[HSE] K2ScBO4 (space group I-4): theoretical direct band gap = 5.502 eV
[GGA-PBEsol] KCuCl2 (space group R-3m), +2% (0001) biaxial strain (remark: without LO-TO splitting): maximum zone-center phonon frequency (no LO-TO splitting) = 422 1/cm
[r²SCAN] chromium diboride (space group R-3m): lattice parameter a = 2.904 Å, lattice parameter c = 19.08 Å, crystallographic density Dx = 5.265 g/cc, average nearest-neighbor distance = 1.851 Å; vs experiment: CrB2 (P6/mmm): density = 5.2 g/cm³
[TASK] half-Heusler ZrCoAs, +1.2% (001) biaxial strain: theoretical band-gap energy = 1.47 eV
[DFT-LDA] HfPt2S6 (space group C2/m) (remark: doubtful): average electron effective mass = 0.77 m_e
[vdW-DF-C09] CoNiGe2Si2 (space group R-3m): DOS near EF (about ±0.2 eV) = 0.209 states/eV per atom
[r²SCAN] beta-mercuric sulfide: lattice parameter a = 5.928 Å, crystallographic density Dx = 7.416 g/cc, average nearest-neighbor distance = 2.567 Å, minimum distance from Hg to its nearest neighbors = 2.567 Å, d_max from Hg to its first coordination shell = 2.567 Å; vs experiment: a = 5.85 Å (cF8), density = 7800 kg/m³, or 7.8 g/cm³ (metacinnabar)
[DFT-LDA] Ru2Ir2Co (space group Immm): DOS near EF (about ±0.2 eV) = 1.144 states/eV per atom, degree of spin polarisation around EF = 2.44 %, largest local spin magnetic moment μ_spin = 0.394 μB
[r2SCAN+SOC] LaRu2B2 (space group I4/mmm): formation energy per atom = -0.53 eV/atom
[HISS+SOC] boron orthophosphate (space group F-43m): theoretical direct band gap = 8.593 eV
[GGA-PBEsol] InGa2P3 (space group I-4m2), +3% biaxial strain in the (001) plane: theoretical band-gap energy = 0.86 eV
[DFT-LDA] CaY2SnO6 (space group R3): mean atomic volume = 13.5 Å3/atom
[r²SCAN] SrZn2F6 (space group C2/m), +2.4% (001) biaxial strain: static k value = 7.7
[HSE] monoclinic copper germanium sulphide (space group Cc), under uniaxial strain of +1.6% in the [001] direction, other dimensions fixed: theoretical band-gap energy = 1.15 eV; vs experiment: unstrained Cu2GeS3 (Cc): band gap = 1.59 eV (exciton photoluminescence)
[r²SCAN] Rb2HfBr4I2 (space group C2/m) (remark: doubtful): average electron effective mass = 1.53 m_e
[AM05] WMoTiC3 (space group P-6): mean atomic volume = 10.3 Å3/atom
[EAM (force field)] Pd2Cu3 (space group C2/m): mean atomic volume = 13.2 Å3/atom
[HISS] ZnIn3AsSe4 (space group P1): mean atomic volume = 27.7 Å3/atom
[r²SCAN] InB4N5 (space group Imm2): mean atomic volume = 7.4 Å3/atom
[r²SCAN] Mg2HfZr7Zn2 (space group I4mm): lattice parameter a = 4.552 Å, lattice parameter c = 25.19 Å, crystallographic density Dx = 6.340 g/cc, average nearest-neighbor distance = 3.023 Å, minimum distance from Hf to its nearest neighbors = 2.890 Å, d_max from Hf to its first coordination shell = 3.219 Å
[rVV10] H3SI (space group R3m): mean atomic volume = 17.9 Å3/atom
[r²SCAN] RbHgF (space group P4/nmm): average electron effective mass = 0.26 m_e
[GGA-PBEsol] In2AlGaSe4 (space group C2): mean atomic volume = 27.4 Å3/atom
[PET-OMat-S (machine-learned potential)] Au4CuIn (space group C2/m): B0 = 117 GPa
[CHGNet 0.3.0+D3(BJ) (machine-learned potential)] Cd3Zn2Se3STe (space group Cm), under uniaxial strain of +2% in the [010] direction, other dimensions fixed (remark: without LO-TO splitting): maximum zone-center phonon frequency (no LO-TO splitting) = 234 1/cm
[rev-vdW-DF2] gamma′-gallium(II) selenide: mean atomic volume = 25.0 Å3/atom; vs experiment: GaSe (P63/mmc): volume = 24.13 Å³/atom (diffraction)
[r²SCAN] GaInSe2 (space group R3m) (remark: doubtful): lattice parameter c = 21.76 Å, ⟨dNN⟩ (Ga site, 6-fold coordination) = 3.088 Å
[HSE] Sr2SbBr (space group I41/amd): mean atomic volume = 36.8 Å3/atom
[MACE-MPA-0 (machine-learned potential)] Pd2ZnAl (space group Fm-3m): mean atomic volume = 14.5 Å3/atom
[rVV10] ScGeSbSe4 (space group R3m) (remark: without LO-TO splitting): maximum zone-center phonon frequency (no LO-TO splitting) = 256 1/cm
[PET-OMAD-S (machine-learned potential)] Sr4Au4In3Ag (space group P1): aggregate shear-wave velocity VS = 1.355 km/s, Debye temperature derived from elastic moduli = 154.4 K
[HSE] HfZr2Rh6Ga3 (space group Immm), at 5 GPa: mean atomic volume = 15.0 Å3/atom